Calculated properties

HSE06 run on Al6HfIn4Ti (I-42m) finished: cell volume per atom = 20 Å³ per atom
r2SCAN+rVV10 run on BiGe2In3Te8 (Pm) finished: cell volume per atom = 31 Å³ per atom
HSE06+D3 run on FI3 (Cmc21) finished: cell volume per atom = 39 Å³ per atom
LDA run on tungsten (Fd-3m), (001)-plane biaxial strain: +0.75% finished: cell volume per atom = 16 Å³ per atom [observed: unstrained W (Im-3m): volume = 15.85 Å³/atom (298 K, diffraction)]
PBEsol run on Mg2Pb5Se2Te5 (R3m), (0001)-plane biaxial strain: +1% finished: cell volume per atom = 30 Å³ per atom
PET-OMat-S (machine-learned potential) run on Li3NbO4 (I-42m) finished: cell volume per atom = 12 Å³ per atom [observed: Li3NbO4 (C2/m): volume = 9.48 Å³/atom (300 K, diffraction)]
r2SCAN run on Al3In5P4Sb4 (R3m), (0001)-plane biaxial strain: +1.6% finished: cell volume per atom = 29 Å³ per atom
rev-vdW-DF2 run on MoF6 (Im-3m), at 6 GPa finished: cell volume per atom = 15 Å³ per atom [observed: MoF6 (Pnma) at ambient pressure: volume = 14.84 Å³/atom (diffraction)]
SevenNet-0 (machine-learned potential) run on Al3Ga3In2P6Sb2 (Cm) finished: cell volume per atom = 24 Å³ per atom
PET-MAD-S 1.6 (machine-learned potential) run on copper germanium telluride (Imm2), ε_[001] = +1%, uniaxial finished: cell volume per atom = 27 Å³ per atom
r2SCAN run on As5BGa2In2 (R3m), (0001)-plane biaxial strain: -3% finished: cell volume per atom = 22 Å³ per atom
LDA run on Ag2Ca3In (P4/mmm) finished: cell volume per atom = 24 Å³ per atom
PET-OMAD-S (machine-learned potential) run on Ruddlesden-Popper Ca3O7Ti2, external pressure of 10 GPa finished: cell volume per atom = 11 Å³ per atom
WC run on KSbF6 (Fm-3m) finished: cell volume per atom = 24 Å³ per atom
r2SCAN run on O9Pb3TaTi2 (P-3m1) finished: cell volume per atom = 13 Å³ per atom
PBEsol run on BiInZr4 (Cmmm), (100)-plane biaxial strain: +3% finished: cell volume per atom = 23 Å³ per atom
HSE06 run on AgIr2Mg6 (P-3m1) finished: cell volume per atom = 17 Å³ per atom
PET-OMat-S (machine-learned potential) run on S2TeY2 (P-3m1) finished: cell volume per atom = 27 Å³ per atom
r2SCAN+rVV10 run on C14 Laves phase Cr2Ti finished: cell volume per atom = 13 Å³ per atom [observed: volume = 14.05 Å³/atom (diffraction)]
HSE06 run on LaCoPb6 (P4/mmm) finished: cell volume per atom = 29 Å³ per atom
rev-vdW-DF2 run on Al2NP (R3m), (10-10)-plane biaxial strain: -0.8% finished: cell volume per atom = 15 Å³ per atom
r2SCAN run on Al2As2In3Sb3 (Cm), external pressure of 1.5 GPa finished: cell volume per atom = 29 Å³ per atom
MACE-MPA-0 (machine-learned potential) run on C8Si6TaV (Pm), ε_[100] = -1.5%, uniaxial finished: cell volume per atom = 11 Å³ per atom
MACE-MPA-0 (machine-learned potential) run on A15 AlMo3 (Pm-3n) finished: cell volume per atom = 15 Å³ per atom
PET-MAD-S 1.6 (machine-learned potential) run on lutetium monogermanide (Cmcm) finished: cell volume per atom = 21 Å³ per atom
GFN1-xTB (tight binding) run on As2Ga4NP (P-4m2) finished: cell volume per atom = 20 Å³ per atom
r2SCAN run on CCdFO3Rb (P-6m2) finished: cell volume per atom = 15 Å³ per atom [observed: CCdFO3Rb (P-6c2): volume = 15.23 Å³/atom (293 K, diffraction)]
PBEsol run on B20 chromium monogermanide, ε_[111] = +0.75%, uniaxial finished: cell volume per atom = 13 Å³ per atom
r2SCAN run on silver gallium sulfide (P3m1), ε_[11-20] = +1.5%, uniaxial finished: cell volume per atom = 19 Å³ per atom [observed: unstrained AgGaS2 (I-42d): volume = 21.30 Å³/atom (diffraction)]
PBEsol run on Ti2SiMoC4 (P3m1), -1% biaxial strain in the (0001) plane finished: cell volume per atom = 12 Å³ per atom
PBEsol run on Ag3Bi2Pr (P-3m1) finished: cell volume per atom = 23 Å³ per atom
r2SCAN+D3(BJ) run on NbS3Te3W2 (Cm), (100)-plane biaxial strain: +1.2% finished: cell volume per atom = 23 Å³ per atom